Simulation summary

- defect chalcopyrite HgIn2Te4: r²SCAN+rVV10 bulk modulus 29 GPa [experiment: HgIn2Te4 (defect stannite, I-42m): bulk modulus = 29.9 GPa (single crystal, ultrasonic pulse superposition)]
- La4AgTe3 (space group P2/c, no. 13): r²SCAN bulk modulus 54 GPa
- trigonal PtBi2 (space group P31m, no. 157): r²SCAN+D4 bulk modulus 52 GPa
- LuBiS3 (space group R3c, no. 161): r²SCAN bulk modulus 62 GPa
- Mg4Hg3Ga (space group P4/mmm, no. 123): r²SCAN bulk modulus 55 GPa
- Sc4TiN5 (space group Immm, no. 71): r²SCAN bulk modulus 229 GPa
- K2CdSnTe4 (space group I-42m, no. 121): r²SCAN bulk modulus 18 GPa
- Nd2Si2O7 (space group P2_1/c, no. 14): r²SCAN bulk modulus 111 GPa
- Fe7Al3 (space group P4/mmm, no. 123): r²SCAN bulk modulus 147 GPa
- BaNi2Ge (space group Pmmn, no. 59): r²SCAN bulk modulus 66 GPa
- TiRh2Cu (space group Fm-3m, no. 225): r²SCAN+rVV10 bulk modulus 224 GPa
- Rb3OCl (space group Pnma, no. 62): r²SCAN+rVV10 bulk modulus 19 GPa
- URu2Pt (space group P4/mmm, no. 123): r²SCAN bulk modulus 253 GPa
- CsV4S8 (space group C2, no. 5): r²SCAN bulk modulus 24 GPa
- RbPtSn2 (space group Cmcm): r²SCAN+rVV10 bulk modulus 37 GPa
- Pd5Al2Si (space group Pbam, no. 55): r²SCAN bulk modulus 171 GPa
- V3Ru4Si (space group Im-3m): r²SCAN bulk modulus 260 GPa
- Zn16IrSi15O48 (space group P1): r²SCAN bulk modulus 80 GPa
- zinc-blende GaSb: r²SCAN bulk modulus 53 GPa [experiment: bulk modulus = 57 GPa]
- Na2ZnCl2F2 (space group I4/mmm, no. 139): r²SCAN+rVV10 bulk modulus 46 GPa
- Sc5Se4S (space group R-3m, no. 166): r²SCAN bulk modulus 91 GPa
- Gd24InGa7O48 (space group Cm): r²SCAN bulk modulus 144 GPa
- AlB2-type NbB2 (space group P6/mmm): PBEsol bulk modulus 303 GPa
- TaMo2 (space group I4/mmm): r²SCAN bulk modulus 254 GPa